Simulation summary

Crystal, Space group, System, measured, Method, Remark, Volume per atom [Å3/atom]
delta′-NbN, -, pressure: 10 GPa, NbN (P63/mmc) at ambient pressure: volume = 10.55 Å³/atom (diffraction), GGA-PBEsol, -, 10.1
TaWCo6, "P4/mmm, tetragonal", (001) in-plane biaxial strain of +1.6%, -, CHGNet 0.3.0 (machine-learned potential), -, 11.9
ordered HgSe0.5Te0.5, "P3m1, trigonal", -, -, revPBE, -, 34.9
Be12V, I4/mmm, -, -, SevenNet-0 (machine-learned potential), -, 8.3
Co2NiAl6, P-3m1, -, -, SevenNet-0 (machine-learned potential), -, 14.9
Pt2NI, "P-4m2, tetragonal", -, -, GGA-PBEsol, -, 18.3
Si2GeO6, "C222, orthorhombic", (100) in-plane biaxial strain of -1.5%, -, GGA-PBEsol, -, 14.6
Mn3Co3Pt2, "P4mm, tetragonal", "ε_[110] = -1.2%, uniaxial", -, GGA-PBE, not the ground state, 13.3
Y2Sc2AlIn3N8, "P2, monoclinic", -, -, CHGNet 0.3.0 (machine-learned potential), -, 12.8
YAgOTe, "R3m, rhombohedral", -, -, GGA-PBEsol, -, 20.1
CdNi2O4, Fd-3m, +1.5% biaxial strain in the (110) plane, -, GGA-PBEsol, -, 10.9
In3Ge2, "R-3m, rhombohedral", -, -, DFT-LDA, -, 22.3
K2CoZn2O4, "C2/c, monoclinic", -, -, PBE+U, -, 15.2
ZnAl, "R-3m, rhombohedral", -, -, DFT-LDA, -, 14.7
CaGe2, "I4/mmm, tetragonal", -, -, GGA-PBE, -, 22.4
4H-SiC, -, (0001) in-plane biaxial strain of -1.6%, unstrained SiC (R3m): volume = 10.33 Å³/atom (diffraction), GFN1-xTB (tight binding), -, 11.0
Cd4S2SeTe, "P3m1, trigonal", "P3m1-ordered, unlike-pair fraction 30%", -, GGA-PBEsol, -, 27.6
Ge5Si, "Imm2, orthorhombic", "ε_[100] = -1%, uniaxial", -, PET-MAD-S 1.6 (machine-learned potential), -, 22.3
SrEuRu4Al6, "P6/mmm, hexagonal", -, -, MACE-MPA-0 (machine-learned potential), -, 18.2
Li5BiO, "F-43m, cubic", -, -, PET-OMAD-S+D3(BJ) (machine-learned potential), -, 15.8
ScInAl2N4, "I-4, tetragonal", (001) in-plane biaxial strain of -3%, -, PET-OMAD-S (machine-learned potential), -, 12.2
InSn3, "Fm-3m, cubic", "ε_[111] = +0.8%, uniaxial", -, GGA-PBEsol, -, 26.4
Ta3VSe10, "Amm2, orthorhombic", -, -, PET-OMat-S+D3(BJ) (machine-learned potential), -, 31.3
Sb, "P63/mmc, hexagonal", -, volume = 25.11 Å³/atom (diffraction), PBEsol+D3(BJ), -, 27.2
In2GeSiO7, "Cm, monoclinic", (001) in-plane biaxial strain of +1.5%, -, r2SCAN meta-GGA, -, 12.7
ilmenite-type MgSiO3, -, (0001) in-plane biaxial strain of +3%, unstrained MgSiO3 (R-3): volume = 8.75 Å³/atom (diffraction), rigid-ion Morse (force field), -, 9.7
NbW2CN2, "P3m1, trigonal", pressure: 4 GPa, -, GGA-PBEsol, -, 12.1
B20 RuGe, P213, -, -, SevenNet-0 (machine-learned potential), -, 14.7
AlPd6Au, P4/mmm, -, -, SevenNet-0 (machine-learned potential), -, 15.6
NbMoSe2S2, P3m1, -, -, GFN1-xTB (tight binding), -, 17.6
ordered Ta0.25Nb0.75C, "Imm2, orthorhombic", -, -, r2SCAN meta-GGA, -, 11.6
SnSi2O6, "C222, orthorhombic", -, -, GGA-PBE, -, 16.7